DFT results

Compound  Space group  Theory  Volume [Å³ per atom]  measured
fluorite-type PtSn2  -  optB88-vdW  24.3  volume = 22.19 Å³/atom (diffraction)
Zn2SnGeP4  I-4, no. 82  HSE06  21.4  -